Compound	Space group	Method	Calculated smallest direct gap [eV]	measured
Ag₂CuS₄Sb	I-42m	HSE06	0.69	-
Al₂O₃	R-3	HSE06	7.38	Al2O3 (R-3c): band gap 8.8 eV
InScTe₃	Cmc2₁	HSE06	1.39	-
Cl₂O₆Se₂Sr₃	C2	HSE06	5.69	-
NTe₃Y₃	P2₁/c	HSE06	1.82	-
rhombohedral BaCN₂	-	HSE06	3.28	-
FePSe	P2₁/c	HSE06	2.16	-
Cu₂MoO₄	Fddd	r2SCAN+U+rVV10	1.77	-
B₂C₆Ca	Fmm2	HSE06	1.13	-
Al₅CuS₈ thiospinel	-	HSE06	2.51	-
BiO₈P₂Y	I-4m2	HSE06	6.24	-
NaCaP3O9	P-1	HSE06	7.67	-